Relaxed structures from a DFT study of interstitial Au in Ga2O3 (R-3c)

They can include metastable forms and reference structures, such as a clean host or a free molecule. Learned potentials proposed many of the starting structures, and made any amorphous part.

A periodic cell (AuGa32O48, charge +3), relaxed in r2SCAN with forces of up to 0.18 eV/Å left:
81
Lattice="-4.9855 -8.6352 0 -9.971 0 0 -4.9855 -2.8784 -8.9624" pbc="T T T"
Ga -17.504 -10.063 -8.847
Ga -15.001 -8.634 -8.709
Ga -10.046 -8.622 -8.678
Ga -7.512 -4.307 -8.69
Ga -12.489 -4.342 -8.643
O -14.305 -4.312 -8.084
O -14.293 -7.033 -7.979
O -14.046 -10.08 -7.898
O -11.79 -8.755 -7.923
O -9.209 -7.088 -7.904
O -11.437 -5.778 -7.946
O -6.541 -5.755 -7.895
O -9.232 -4.435 -7.862
O -6.76 -2.717 -7.889
O -9.075 -9.987 -7.766
O -16.677 -8.75 -7.757
O -11.785 -2.791 -7.743
Ga -12.552 -7.13 -7.333
Ga -7.51 -7.167 -7.014
Ga -9.991 -2.88 -7.022
Ga -5.036 -2.864 -7.048
Ga -12.489 -10.093 -6.496
Ga -15.061 -5.7 -6.534
Ga -9.965 -5.724 -6.498
Ga -17.487 -10.034 -6.244
O -13.256 -5.523 -6.127
O -13.393 -8.494 -5.813
O -10.9 -7.272 -5.776
O -5.794 -4.15 -5.661
O -15.743 -10.227 -5.576
O -10.812 -10.162 -5.584
O -8.261 -8.463 -5.562
O -15.941 -7.155 -5.609
O -8.267 -5.881 -5.63
O -10.745 -4.216 -5.607
O -13.542 -2.811 -5.607
O -8.498 -2.849 -5.623
Ga -12.526 -4.251 -4.923
Ga -15.056 -8.647 -4.797
Ga -7.513 -4.303 -4.832
Ga -9.989 -8.661 -4.731
Au -12.54 -7.117 -4.659
Ga -7.521 -7.179 -4.203
Ga -9.984 -2.872 -4.201
Ga -5.018 -2.891 -4.216
O -6.497 -8.616 -3.38
O -14.157 -7.251 -3.41
O -9.256 -7.346 -3.354
O -11.679 -5.754 -3.387
O -6.772 -5.629 -3.39
O -3.99 -4.367 -3.429
O -8.989 -4.288 -3.397
O -6.716 -3.068 -3.379
O -11.741 -3.049 -3.423
O -9.221 -1.268 -3.361
O -4.233 -1.34 -3.375
O -11.441 -8.752 -3.174
Ga -9.885 -5.728 -2.588
Ga -5.066 -5.714 -2.585
Ga -2.506 -1.461 -2.588
Ga -7.491 -1.576 -2.545
Ga -12.403 -7.292 -2.282
Ga -12.495 -4.262 -1.995
Ga -7.485 -4.341 -1.979
Ga -15.046 -8.692 -1.919
Ga -9.94 -8.744 -1.895
O -13.253 -8.604 -1.164
O -5.738 -7.06 -1.171
O -13.314 -5.862 -1.216
O -8.502 -5.773 -1.159
O -10.759 -4.492 -1.215
O -5.723 -4.489 -1.163
O -8.25 -2.759 -1.158
O -3.287 -2.754 -1.164
O -11.026 -1.487 -1.197
O -8.225 -8.779 -1.147
O -10.861 -7.157 -1.103
O -6.016 -1.472 -1.075
Ga -10.02 -2.883 -0.382
Ga -7.505 -7.204 -0.342
Ga -4.987 -2.892 -0.333

A periodic cell (AuGa32O48, charge +5), relaxed in r2SCAN with forces of up to 0.37 eV/Å left:
81
Lattice="-4.9855 -8.6352 0 -9.971 0 0 -4.9855 -2.8784 -8.9624" pbc="T T T"
Ga -17.481 -10.071 -8.801
Ga -14.989 -8.639 -8.702
Ga -9.998 -8.627 -8.701
Ga -12.499 -4.307 -8.701
Ga -7.509 -4.313 -8.668
O -11.744 -8.804 -7.956
O -14.271 -7.038 -7.956
O -11.473 -5.734 -7.956
O -14.025 -10.079 -7.898
O -9.231 -7.074 -7.895
O -6.536 -5.777 -7.895
O -14.227 -4.423 -7.895
O -9.261 -4.424 -7.894
O -6.729 -2.738 -7.895
O -9.064 -10.013 -7.75
O -16.652 -8.754 -7.749
O -11.768 -2.808 -7.747
Ga -12.497 -7.191 -7.481
Ga -7.518 -7.178 -7.021
Ga -9.983 -2.873 -7.021
Ga -5.026 -2.892 -7.02
Ga -12.469 -10.135 -6.52
Ga -15.058 -5.743 -6.518
Ga -9.956 -5.699 -6.519
Ga -17.478 -10.073 -6.236
O -13.377 -8.504 -5.838
O -10.909 -7.301 -5.835
O -13.191 -5.774 -5.837
O -15.737 -10.252 -5.575
O -10.797 -10.183 -5.592
O -8.224 -8.478 -5.574
O -15.929 -7.17 -5.591
O -8.271 -5.894 -5.634
O -10.756 -4.232 -5.591
O -5.764 -4.188 -5.633
O -13.519 -2.856 -5.574
O -8.492 -2.864 -5.633
Ga -15.076 -8.671 -4.804
Ga -9.924 -8.692 -4.806
Ga -7.511 -4.315 -4.843
Ga -12.482 -4.221 -4.804
Au -12.484 -7.193 -4.68
Ga -7.518 -7.172 -4.202
Ga -9.978 -2.875 -4.2
Ga -5.029 -2.897 -4.2
O -11.675 -8.576 -3.43
O -6.501 -8.61 -3.372
O -9.29 -7.356 -3.372
O -14.097 -7.212 -3.435
O -11.706 -5.795 -3.429
O -6.787 -5.615 -3.395
O -8.996 -4.286 -3.395
O -3.98 -4.343 -3.375
O -11.732 -3.035 -3.373
O -6.739 -3.037 -3.393
O -4.292 -1.295 -3.373
O -9.25 -1.246 -3.372
Ga -9.891 -5.721 -2.593
Ga -5.097 -5.68 -2.591
Ga -7.533 -1.547 -2.59
Ga -2.526 -1.435 -2.577
Ga -12.493 -7.194 -2.21
Ga -7.506 -4.313 -1.992
Ga -15.072 -8.707 -1.91
Ga -9.896 -8.667 -1.914
Ga -12.513 -4.205 -1.913
O -8.205 -8.761 -1.153
O -13.273 -8.606 -1.151
O -5.707 -7.041 -1.211
O -13.326 -5.814 -1.154
O -8.508 -5.766 -1.159
O -10.767 -4.51 -1.214
O -5.75 -4.455 -1.159
O -8.267 -2.724 -1.157
O -3.312 -2.697 -1.152
O -11.012 -1.49 -1.151
O -6.047 -1.392 -1.21
O -10.885 -7.163 -1.148
Ga -7.476 -7.196 -0.369
Ga -10.022 -2.9 -0.367
Ga -5.027 -2.845 -0.367

A periodic cell (AuGa32O48, charge +5), relaxed in r2SCAN with forces of up to 0.43 eV/Å left:
81
Lattice="-4.9855 -8.6352 0 -9.971 0 0 -4.9855 -2.8784 -8.9624" pbc="T T T"
Ga -14.919 -8.595 -8.69
Ga -10.009 -8.619 -8.696
Ga -12.465 -4.311 -8.683
Ga -7.486 -4.248 -8.432
O -16.713 -8.689 -7.97
O -11.601 -2.743 -7.988
O -9.008 -10.075 -7.922
O -14.007 -10.024 -7.798
O -11.711 -8.736 -7.836
O -9.251 -7.083 -7.801
O -14.235 -7.026 -7.818
O -11.489 -5.734 -7.84
O -6.455 -5.684 -7.797
O -9.217 -4.471 -7.753
O -14.171 -4.38 -7.801
O -6.736 -2.673 -7.782
Ga -7.478 -7.126 -7.254
Ga -12.484 -7.174 -7.034
Ga -9.939 -2.872 -7.02
Ga -4.998 -2.829 -7.016
Ga -17.389 -10.097 -6.907
Ga -12.459 -10.03 -6.428
Ga -14.93 -5.674 -6.435
Ga -10.048 -5.724 -6.427
O -10.705 -10.207 -5.56
O -15.874 -10.069 -5.598
O -13.169 -8.476 -5.586
O -15.938 -7.21 -5.628
O -10.978 -7.135 -5.58
O -13.242 -5.89 -5.596
O -8.205 -5.821 -5.639
O -10.737 -4.116 -5.566
O -5.725 -4.128 -5.586
O -13.296 -2.774 -5.624
O -8.505 -2.806 -5.584
O -8.287 -8.584 -5.531
Ga -14.839 -8.617 -4.788
Ga -10.131 -8.599 -4.78
Ga -12.474 -4.377 -4.804
Ga -7.477 -4.195 -4.771
Ga -2.516 -1.476 -4.471
Au -7.507 -7.154 -4.326
Ga -12.477 -7.147 -4.167
Ga -9.919 -2.902 -4.137
Ga -5.059 -2.893 -4.132
O -6.644 -8.686 -3.357
O -14.241 -7.324 -3.37
O -9.254 -7.301 -3.379
O -11.719 -5.556 -3.36
O -6.71 -5.578 -3.412
O -8.962 -4.316 -3.361
O -3.982 -4.273 -3.388
O -9.268 -1.27 -3.369
O -11.459 -8.605 -3.337
O -6.762 -2.993 -3.342
O -11.704 -2.816 -3.331
O -4.106 -1.365 -3.345
Ga -9.981 -5.687 -2.522
Ga -4.98 -5.731 -2.539
Ga -7.5 -1.418 -2.534
Ga -2.53 -1.44 -2.051
Ga -14.934 -8.598 -1.901
Ga -10.005 -8.615 -1.876
Ga -12.483 -4.307 -1.943
Ga -7.509 -4.269 -1.881
O -13.199 -8.761 -1.164
O -5.781 -7.054 -1.159
O -10.707 -7 -1.18
O -13.486 -5.731 -1.167
O -5.949 -1.455 -1.152
O -8.467 -5.729 -1.122
O -10.738 -4.376 -1.147
O -5.751 -4.439 -1.149
O -8.255 -2.699 -1.113
O -8.314 -8.734 -0.988
O -3.234 -2.807 -0.973
O -10.933 -1.342 -1.004
Ga -12.46 -7.162 -0.55
Ga -7.483 -7.141 -0.27
Ga -5.022 -2.885 -0.278
Ga -9.965 -2.843 -0.279

A periodic cell (AuGa76O114, charge +5), relaxed in r2SCAN with forces of up to 0.23 eV/Å left:
191
Lattice="7.4783 10.0743 4.4812 12.4638 -1.4392 -4.4812 -4.9855 11.5135 -4.4812" pbc="T T T"
O 8.231 8.511 -7.86
O 5.702 10.215 -7.833
O 8.452 11.509 -7.848
Ga 7.505 10.064 -7.025
Ga 7.474 7.223 -6.453
Ga 5.091 11.452 -6.372
Ga 9.951 11.51 -6.427
O 9.205 4.409 -5.581
O 11.476 5.743 -5.611
O 6.474 5.807 -5.609
O 9.201 7.046 -5.603
O 4.22 7.075 -5.604
O 1.731 8.798 -5.601
O 6.708 8.785 -5.628
O 11.707 8.752 -5.609
O 3.953 10.101 -5.639
O 8.991 10.06 -5.612
O 6.768 11.388 -5.595
O 11.684 11.364 -5.609
O 1.705 11.548 -5.629
O 4.105 12.97 -5.628
O 9.218 13.085 -5.598
O 6.475 14.367 -5.599
O 11.482 14.395 -5.611
O 9.218 15.697 -5.592
Ga 12.475 4.316 -4.777
Ga 7.475 4.461 -4.805
Ga -0.011 8.614 -4.752
Ga 4.989 8.629 -4.782
Ga 9.961 8.622 -4.794
Ga 12.421 12.948 -4.818
Ga 7.503 12.951 -4.752
Ga 9.973 17.261 -4.778
Ga 2.493 12.95 -4.306
Ga 12.491 1.444 -4.189
Ga 4.97 5.771 -4.191
Ga 10 5.763 -4.205
Ga 12.425 10.027 -4.192
Ga -2.499 10.075 -4.192
Ga 7.481 10.066 -4.19
Ga 9.962 14.397 -4.185
Ga 12.462 18.682 -4.204
Ga 2.509 10.01 -4.14
Ga 5.033 14.435 -4.139
O 8.293 0.043 -3.402
O 10.692 1.265 -3.361
O 8.285 2.838 -3.402
O 6.026 4.304 -3.362
O 10.968 4.329 -3.37
O 8.248 5.583 -3.352
O 13.23 5.62 -3.358
O 0.767 7.337 -3.361
O 5.751 7.318 -3.369
O 10.728 7.321 -3.376
O -1.504 8.649 -3.356
O 3.492 8.605 -3.369
O 8.459 8.626 -3.38
O 5.732 9.941 -3.394
O 10.718 9.933 -3.357
O 0.766 9.98 -3.386
O 8.221 11.64 -3.356
O 13.175 11.642 -3.415
O -1.733 11.652 -3.395
O 5.933 12.941 -3.385
O 10.937 12.942 -3.37
O -1.769 14.26 -3.37
O 8.222 14.261 -3.362
O 5.76 15.989 -3.369
O 10.723 15.956 -3.361
O 15.713 15.975 -3.355
O 13.446 17.272 -3.375
O 10.736 18.561 -3.371
O 13.207 3.006 -3.344
O 3.26 5.611 -3.344
O 13.45 8.623 -3.346
O 3.227 11.575 -3.259
O 0.934 13.005 -3.261
O 3.319 14.275 -3.26
O 13.213 14.263 -3.346
O 8.47 17.283 -3.345
Ga 14.959 11.511 -2.985
Ga 9.949 11.494 -2.553
Ga 10.102 2.897 -2.542
Ga 14.947 2.878 -2.525
Ga 4.908 2.978 -2.544
Ga -2.494 7.225 -2.55
Ga 2.501 7.181 -2.522
Ga 7.476 7.221 -2.549
Ga 12.454 7.174 -2.543
Ga -0.036 11.498 -2.517
Ga 5.019 11.491 -2.514
Ga 7.49 15.839 -2.525
Ga 12.456 15.846 -2.545
Ga 2.498 15.869 -2.517
Ga 9.926 20.028 -2.545
Ga 7.48 1.438 -2.195
Ga 14.981 8.55 -2.005
Ga 9.954 8.613 -1.974
Ga 12.384 12.973 -2.007
Ga 17.513 13.014 -2.006
Ga 4.885 -0.06 -1.894
Ga 2.476 4.332 -1.939
Ga 12.493 4.325 -1.937
Ga 7.481 4.435 -1.891
Ga 0.002 8.618 -1.941
Ga 4.998 8.618 -1.947
Ga 7.494 12.959 -1.941
Ga 9.971 17.244 -1.94
Ga -0.009 17.276 -1.939
Ga 4.997 17.287 -1.947
Ga 2.494 12.951 -1.723
O 14.075 10.182 -1.303
O 16.555 11.411 -1.301
O 14.251 12.944 -1.302
O 4.282 1.601 -1.16
O 9.22 4.125 -1.158
O 6.659 2.824 -1.147
O 1.53 2.883 -1.122
O -0.754 4.178 -1.104
O 4.266 4.177 -1.119
O 1.743 5.884 -1.111
O 6.698 5.919 -1.116
O 11.708 5.869 -1.122
O 16.692 5.9 -1.129
O 4.003 7.194 -1.116
O 8.982 7.17 -1.149
O 13.972 7.198 -1.104
O 1.737 8.498 -1.129
O 6.735 8.509 -1.133
O 11.68 8.456 -1.128
O 16.67 8.534 -1.101
O 4.259 10.192 -1.128
O 9.243 10.198 -1.123
O 1.503 11.496 -1.075
O 6.512 11.515 -1.127
O 11.525 11.52 -1.103
O 4.25 12.821 -1.075
O 9.233 12.819 -1.131
O 1.731 14.538 -1.076
O 6.73 14.522 -1.13
O 11.718 14.523 -1.104
O 8.993 15.831 -1.112
O 4.003 15.861 -1.128
O 1.731 17.148 -1.126
O 6.728 17.136 -1.117
O 4.221 18.845 -1.132
O 6.483 20.109 -1.115
Ga 2.489 1.437 -0.301
Ga 4.977 5.777 -0.27
Ga 9.975 5.761 -0.301
Ga 2.519 10.035 -0.335
Ga 12.345 9.998 -0.327
Ga 17.581 10.006 -0.325
Ga 7.499 10.066 -0.313
Ga 5.008 14.433 -0.336
Ga 9.968 14.395 -0.296
Ga 2.491 18.728 -0.311
Au 14.958 11.512 -0.167
Ga 4.924 2.897 0.339
Ga 2.496 7.18 0.299
Ga 7.484 7.199 0.288
Ga 12.461 7.172 0.291
Ga 5.048 11.501 0.29
Ga 9.954 11.528 0.274
Ga 7.493 15.838 0.297
Ga 2.477 15.889 0.289
O 5.77 4.421 1.095
O 3.484 5.741 1.121
O 8.469 5.747 1.086
O 5.753 7.053 1.125
O 10.732 7.075 1.113
O 3.269 8.752 1.113
O 8.245 8.764 1.101
O 13.205 8.82 1.118
O 5.983 10.069 1.126
O 10.986 10.104 1.128
O 3.275 11.341 1.067
O 8.24 11.382 1.105
O 13.344 11.508 1.079
O 5.752 13.09 1.135
O 10.712 13.085 1.11
O 3.5 14.432 1.067
O 8.462 14.399 1.121
O 5.744 15.722 1.112
Ga 5.016 8.624 1.932
Ga 9.953 8.618 1.936
Ga 7.503 12.952 1.937
Ga 7.508 10.066 2.505
O 9.243 9.946 3.333
O 6.492 8.659 3.36
O 6.783 11.639 3.354

A periodic cell (AuGa76O114, charge +5), relaxed in r2SCAN with forces of up to 0.22 eV/Å left:
191
Lattice="7.4783 10.0743 4.4812 12.4638 -1.4392 -4.4812 -4.9855 11.5135 -4.4812" pbc="T T T"
O 8.262 8.667 -7.82
O 5.869 10.101 -7.838
O 8.316 11.436 -7.837
Ga 7.448 10.042 -6.53
Ga 7.463 7.129 -6.383
Ga 10.042 11.527 -6.354
Ga 4.931 11.542 -6.325
O 9.214 4.457 -5.598
O 6.486 5.726 -5.598
O 11.47 5.79 -5.599
O 4.238 7.061 -5.622
O 9.209 7.095 -5.616
O 1.747 8.771 -5.598
O 11.704 8.781 -5.619
O 4.032 10.051 -5.608
O 1.757 11.387 -5.602
O 11.747 11.389 -5.596
O 4.22 13.114 -5.592
O 9.19 13.063 -5.634
O 6.499 14.388 -5.623
O 11.482 14.378 -5.604
O 9.208 15.677 -5.622
O 6.737 8.676 -5.478
O 9.029 10.131 -5.501
O 6.651 11.402 -5.5
Ga 7.476 4.307 -4.758
Ga 12.475 4.432 -4.767
Ga 0.024 8.642 -4.784
Ga 2.478 12.969 -4.757
Ga 12.49 12.959 -4.759
Ga 9.961 17.247 -4.789
Ga 4.958 8.602 -4.735
Ga 9.999 8.626 -4.746
Ga 7.478 12.985 -4.748
Ga 14.941 20.073 -4.468
Au 12.434 1.458 -4.329
Ga 4.99 5.75 -4.182
Ga 9.963 5.756 -4.171
Ga 2.484 10.086 -4.171
Ga 12.481 10.071 -4.178
Ga 4.98 14.405 -4.158
Ga 9.989 14.392 -4.173
Ga -2.411 10.022 -4.149
Ga 12.384 18.635 -4.143
Ga 7.481 10.076 -3.921
O 10.688 1.309 -3.362
O 13.244 3.018 -3.404
O 5.967 4.316 -3.351
O 10.97 4.308 -3.373
O 3.252 5.648 -3.369
O 8.232 5.615 -3.366
O 0.759 7.346 -3.361
O 10.739 7.319 -3.362
O -1.496 8.608 -3.351
O 3.469 8.648 -3.357
O 13.45 8.629 -3.356
O 10.75 9.935 -3.356
O 0.738 9.96 -3.375
O -1.781 11.663 -3.366
O 3.244 11.654 -3.367
O 0.97 12.962 -3.355
O 5.971 12.972 -3.351
O 10.966 12.955 -3.369
O -1.776 14.235 -3.37
O 8.246 14.271 -3.37
O 13.235 14.265 -3.356
O 5.75 15.958 -3.353
O 10.745 15.971 -3.384
O 15.722 15.99 -3.359
O 8.474 17.264 -3.374
O 13.495 17.281 -3.377
O 8.496 0 -3.329
O 8.237 3.006 -3.35
O 13.234 5.605 -3.346
O 5.726 7.315 -3.343
O 8.478 8.617 -3.317
O 5.722 9.949 -3.309
O 13.223 11.641 -3.348
O 8.254 11.669 -3.323
O 3.248 14.261 -3.347
O 10.698 18.586 -3.347
Ga 4.991 2.889 -2.531
Ga 9.949 2.937 -2.493
Ga 14.992 2.876 -2.504
Ga -2.482 7.188 -2.514
Ga 2.485 7.217 -2.539
Ga 7.471 7.163 -2.541
Ga 12.474 7.197 -2.531
Ga 0.015 11.521 -2.525
Ga 4.964 11.546 -2.537
Ga 10.019 11.517 -2.547
Ga 14.942 11.497 -2.53
Ga 2.501 15.825 -2.533
Ga 7.487 15.845 -2.546
Ga 12.464 15.821 -2.534
Ga 9.955 20.143 -2.504
Ga 5.012 0.002 -1.959
Ga 2.537 4.388 -1.982
Ga 14.946 8.622 -1.952
Ga 7.499 12.991 -1.95
Ga 17.385 12.967 -1.975
Ga 0.002 17.259 -1.952
Ga 7.468 4.316 -1.932
Ga 12.439 4.342 -1.901
Ga 4.953 8.627 -1.929
Ga 10.005 8.604 -1.934
Ga 0.011 8.656 -1.949
Ga 2.487 12.958 -1.934
Ga 12.486 12.956 -1.939
Ga 4.994 17.265 -1.944
Ga 9.972 17.267 -1.947
O 1.509 2.846 -1.155
O -0.724 4.227 -1.163
O 9.252 10.21 -1.161
O 4.268 1.568 -1.127
O 6.491 2.886 -1.11
O 4.218 4.183 -1.1
O 9.211 4.196 -1.108
O 1.731 5.89 -1.121
O 6.718 5.885 -1.109
O 11.706 5.899 -1.118
O 16.732 5.898 -1.111
O 3.997 7.19 -1.103
O 8.996 7.175 -1.13
O 13.988 7.181 -1.122
O 1.735 8.503 -1.116
O 6.712 8.487 -1.145
O 11.725 8.501 -1.104
O 16.722 8.459 -1.096
O 4.222 10.21 -1.111
O 14.237 10.191 -1.091
O 1.518 11.513 -1.117
O 6.495 11.543 -1.142
O 11.505 11.513 -1.111
O 16.471 11.531 -1.111
O 4.233 12.828 -1.11
O 9.233 12.837 -1.117
O 14.214 12.814 -1.112
O 1.751 14.526 -1.11
O 6.732 14.528 -1.096
O 11.718 14.517 -1.122
O 8.989 15.839 -1.136
O 4.011 15.853 -1.095
O 1.729 17.114 -1.126
O 6.725 17.157 -1.118
O 4.241 18.887 -1.098
O 6.466 20.181 -1.109
Ga 7.49 10.074 -0.564
Ga 2.618 1.442 -0.297
Ga 4.983 5.755 -0.291
Ga 9.975 5.756 -0.286
Ga 2.482 10.073 -0.297
Ga 12.487 10.066 -0.298
Ga 17.284 10.063 -0.289
Ga 4.985 14.405 -0.317
Ga 9.989 14.415 -0.33
Ga 2.511 18.602 -0.318
Ga 5.009 2.902 0.309
Ga 2.506 7.195 0.292
Ga 7.489 7.159 0.268
Ga 12.487 7.189 0.291
Ga 4.95 11.509 0.265
Ga 10.031 11.527 0.255
Ga 14.927 11.54 0.315
Ga 2.501 15.807 0.306
Ga 7.48 15.883 0.267
O 8.347 8.731 0.995
O 8.236 11.438 1.018
O 5.744 4.462 1.128
O 3.48 5.759 1.133
O 8.471 5.762 1.147
O 10.76 7.033 1.126
O 5.772 7.09 1.147
O 3.236 8.764 1.126
O 13.217 8.768 1.132
O 5.945 10.049 1.069
O 3.257 11.373 1.15
O 13.21 11.383 1.126
O 5.734 13.049 1.149
O 3.483 14.375 1.122
O 8.493 14.459 1.104
O 10.931 10.084 1.151
O 10.709 13.089 1.156
O 5.762 15.678 1.153
Ga 7.507 13.029 1.682
Ga 4.945 8.624 1.917
Ga 10.043 8.578 1.908
Ga 7.546 10.021 2.059
O 6.664 8.696 3.342
O 9.056 10.067 3.373
O 6.661 11.527 3.444

A periodic cell (AuGa32O48, charge +3), relaxed in r2SCAN with forces of up to 0.21 eV/Å left:
81
Lattice="-4.9855 -8.6352 0 -9.971 0 0 -4.9855 -2.8784 -8.9624" pbc="T T T"
Ga -14.977 -8.707 -8.676
Ga -12.446 -4.39 -8.68
Ga -7.468 -4.393 -8.702
O -13.949 -10.117 -7.858
O -9.12 -9.964 -7.91
O -16.743 -8.82 -7.852
O -9.21 -7.264 -7.866
O -6.479 -5.787 -7.879
O -14.057 -4.826 -7.918
O -9.213 -4.518 -7.863
O -11.737 -2.767 -7.86
O -6.813 -2.742 -7.875
O -11.572 -8.726 -7.836
O -14.24 -7.228 -7.843
O -11.42 -5.843 -7.846
Ga -12.538 -7.188 -7.075
Ga -7.424 -7.191 -7.078
Ga -9.968 -2.924 -7.054
Au -5.008 -2.934 -7.058
Ga -9.994 -8.661 -6.696
Ga -14.931 -5.851 -6.502
Ga -17.341 -10.104 -6.437
Ga -12.55 -10.107 -6.385
Ga -9.975 -5.712 -6.424
O -8.237 -5.955 -5.66
O -5.735 -4.247 -5.655
O -13.446 -2.861 -5.654
O -15.663 -10.235 -5.631
O -8.368 -8.626 -5.619
O -13.204 -8.5 -5.623
O -15.972 -7.25 -5.638
O -10.812 -7.258 -5.592
O -13.191 -5.95 -5.615
O -10.748 -4.186 -5.637
O -8.474 -2.936 -5.635
O -10.833 -9.918 -5.423
Ga -14.954 -8.667 -4.801
Ga -12.457 -4.36 -4.809
Ga -7.508 -4.356 -4.823
Ga -10.002 -8.598 -4.283
Ga -12.493 -7.22 -4.189
Ga -7.464 -7.214 -4.219
Ga -9.972 -2.903 -4.191
Ga -4.994 -2.858 -4.189
O -6.724 -5.622 -3.464
O -3.982 -4.319 -3.468
O -6.529 -8.679 -3.421
O -14.23 -7.375 -3.423
O -11.682 -5.662 -3.412
O -8.991 -4.362 -3.416
O -11.722 -3.029 -3.404
O -6.726 -3.007 -3.45
O -9.218 -1.324 -3.393
O -9.126 -7.319 -3.251
O -11.545 -8.562 -3.172
O -4.254 -1.369 -3.241
Ga -4.974 -5.765 -2.798
Ga -9.968 -5.755 -2.531
Ga -7.506 -1.487 -2.541
Ga -2.471 -1.472 -2.538
Ga -14.968 -8.686 -1.983
Ga -7.489 -4.358 -2.022
Ga -12.439 -4.336 -2.001
Ga -9.981 -8.685 -1.705
O -5.818 -7.102 -1.253
O -13.412 -5.837 -1.279
O -5.709 -4.424 -1.283
O -10.724 -4.496 -1.152
O -8.205 -2.811 -1.22
O -13.276 -8.8 -1.079
O -8.226 -8.838 -1.093
O -10.708 -7.077 -1.078
O -8.422 -5.776 -1.121
O -3.254 -2.83 -1.112
O -10.956 -1.479 -1.142
O -6 -1.49 -1.08
Ga -12.461 -7.245 -0.354
Ga -7.504 -7.242 -0.35
Ga -9.926 -2.94 -0.365
Ga -4.989 -2.914 -0.316
Ga -4.997 -5.77 -0.18

A periodic cell (AuGa32O48, charge +3, atomic moments summing to 1.9 μB), relaxed in r2SCAN with forces of up to 0.13 eV/Å left:
81
Lattice="-4.9855 -8.6352 0 -9.971 0 0 -4.9855 -2.8784 -8.9624" pbc="T T T"
Ga -14.978 -8.665 -8.676
Ga -12.442 -4.361 -8.69
Ga -7.49 -4.368 -8.698
O -13.991 -10.087 -7.861
O -9.055 -9.893 -7.942
O -11.572 -8.704 -7.871
O -9.206 -7.216 -7.874
O -14.234 -7.133 -7.855
O -6.476 -5.754 -7.859
O -14.115 -4.672 -7.883
O -9.232 -4.506 -7.864
O -6.892 -2.722 -7.9
O -16.714 -8.795 -7.832
O -11.447 -5.816 -7.845
O -11.747 -2.758 -7.848
Ga -12.528 -7.19 -7.075
Ga -7.416 -7.176 -7.076
Au -4.993 -2.962 -7.061
Ga -9.978 -2.916 -7.048
Ga -9.976 -8.635 -6.755
Ga -17.356 -10.117 -6.419
Ga -12.573 -10.128 -6.438
Ga -14.947 -5.846 -6.444
Ga -9.97 -5.712 -6.429
O -15.664 -10.243 -5.621
O -10.778 -10.034 -5.599
O -8.378 -8.626 -5.62
O -13.196 -8.517 -5.646
O -15.975 -7.263 -5.627
O -10.81 -7.291 -5.614
O -13.184 -5.951 -5.624
O -8.238 -5.962 -5.65
O -10.732 -4.196 -5.627
O -8.475 -2.941 -5.627
O -5.726 -4.315 -5.527
O -13.381 -2.861 -5.541
Ga -14.95 -8.679 -4.804
Ga -12.433 -4.367 -4.796
Ga -7.511 -4.365 -4.804
Ga -9.97 -8.66 -4.337
Ga -12.478 -7.232 -4.204
Ga -7.469 -7.224 -4.206
Ga -9.967 -2.908 -4.185
Ga -4.969 -2.936 -4.168
O -6.529 -8.693 -3.424
O -14.217 -7.391 -3.438
O -11.667 -5.682 -3.425
O -6.747 -5.645 -3.42
O -8.988 -4.362 -3.393
O -3.956 -4.359 -3.427
O -11.695 -3.044 -3.361
O -6.723 -3.006 -3.432
O -9.214 -1.331 -3.384
O -11.526 -8.614 -3.254
O -9.147 -7.346 -3.266
O -4.267 -1.403 -3.259
Ga -4.983 -5.794 -2.805
Ga -9.969 -5.772 -2.531
Ga -7.503 -1.49 -2.538
Ga -2.478 -1.481 -2.54
Ga -14.961 -8.69 -1.986
Ga -12.442 -4.338 -1.992
Ga -7.497 -4.348 -2.001
Ga -9.992 -8.67 -1.74
O -5.815 -7.108 -1.265
O -13.407 -5.836 -1.292
O -5.715 -4.41 -1.278
O -8.225 -2.796 -1.169
O -13.258 -8.788 -1.092
O -8.243 -8.837 -1.126
O -10.725 -7.075 -1.091
O -8.437 -5.772 -1.109
O -10.73 -4.494 -1.139
O -3.252 -2.821 -1.104
O -10.959 -1.463 -1.129
O -6.004 -1.478 -1.089
Ga -7.513 -7.251 -0.363
Ga -9.966 -2.921 -0.357
Ga -12.466 -7.219 -0.327
Ga -4.992 -2.902 -0.319
Ga -4.992 -5.77 -0.208
